DFT results

- LuSnO in P4/nmm: r²SCAN volume per atom 19 Å³/atom
- orthorhombic TiSn3O8 in Immm, +2% biaxial strain in the (001) plane: PBEsol m_e* 0.33 m₀
- tetragonal Ti4N2O5 in I4cm: AM05 m_e* 1.06 m₀
- tetragonal dicalcium lead tetraoxide in I4/mmm: DD-RSH-CAM calculated band-gap energy 3.8 eV; vs expt.: Ca2PbO4 (orthorhombic, Pbam): band gap 2.94 eV (powder)
- Zr3SiAs in Cmcm: PBEsol (remark: without LO-TO splitting) highest optical phonon frequency at Γ 348 cm-1
- orthorhombic Y2SbTe in Imma: MACE-MPA-0 (machine-learned potential) volume per atom 30 Å³/atom
- alpha-GeSe in Pnma: r2SCAN+rVV10 longest Se–neighbour distance in the first coordination sphere 2.562 angstrom
- rhombohedral Ba2AgAl in R3m: PET-OMat-S (machine-learned potential) formation enthalpy -0.2 eV atom⁻¹
- rhombohedral Na2LiWO3Cl3 in R3: LDA (remark: doubtful: it includes the strain energy of another functional's geometry) formation enthalpy -2.1 eV atom⁻¹
- tetragonal VW4Ge3 in I4/mcm, -0.75% biaxial strain in the (001) plane: r²SCAN volume per atom 15 Å³/atom
- SrPdAl in P-62m, on the lattice of SrPdIn: r²SCAN density of electronic states g(E) within roughly 0.2 eV on either side of the Fermi level 0.564 states/eV per atom
- monoclinic Cs2SiS3 in C2/m: PET-MAD-S 1.6 (machine-learned potential) volume per atom 34 Å³/atom
- monoclinic Zr4RuSi4 in C2/m: HSE06 density of electronic states g(E) within roughly 0.2 eV on either side of the Fermi level 0.311 states/eV per atom
- DyPo in R-3m: SCAN+rVV10 density of electronic states g(E) within roughly 0.4 eV on either side of the Fermi level 1.114 states/eV per atom, maximum atom-resolved spin moment 4.363 Bohr magnetons
- Cs2AuBi in Cmcm, +3% biaxial strain in the (001) plane, other dimensions held: PBEsol strain-induced change in total energy 7.133 meV/atom, half-trace of the in-plane stress tensor (compression negative) 0.842 GPa
- GaB4N3P2 in R3m: vdW-DF2 calculated band-gap energy 0.9 eV
- tetragonal carbon dioxide in P42/mnm, started as P41212: r²SCAN (remark: doubtful: it includes the strain energy of another functional's geometry) structural energy difference relative to the P42/mnm form 0.06 meV/atom
- tetragonal Fe2WCSn in P4/mmm, +1% biaxial strain in the (001) plane: PBEsol+DMFT largest paramagnetic-state d-shell local moment at long times 1.440 Bohr magnetons, largest instantaneous d-electron local moment 2.104 Bohr magnetons, m*/m_band 3.953
- monoclinic Sc5BiSiSe3S2 in Cm: r²SCAN mean bond length between the Bi site and its 6 nearest neighbours 3.065 angstrom
- rhombohedral Li2PdBr6 in R-3: HSE06+D3(BJ) calculated E_g^dir 2.268 eV
- tetragonal Sr2TeSe2 in I4/mmm, at 2 GPa: r²SCAN volume per atom 30 Å³/atom
- La3Ru2Ge3 in C2/m: PBEsol volume per atom 22 Å³/atom
- orthorhombic In2B2As3Sb in Fmm2, at 1 GPa: OFR2 volume per atom 21 Å³/atom
- hexagonal Y2InC in P63/mmc: PBEsol (remark: without LO-TO splitting) highest optical phonon frequency at Γ 444 cm-1